Calculated properties

Crystal; Space group; System; expt.; Method; Mean atomic volume [Å³/atom]
Pt2Al3; P-3m1; -3% biaxial strain in the (0001) plane; -; MACE-MPA-0 (machine-learned potential); 15.7
3R-LaCuO2; -; -; volume 18.10 Å³/atom (diffraction); DFT-LDA; 17.3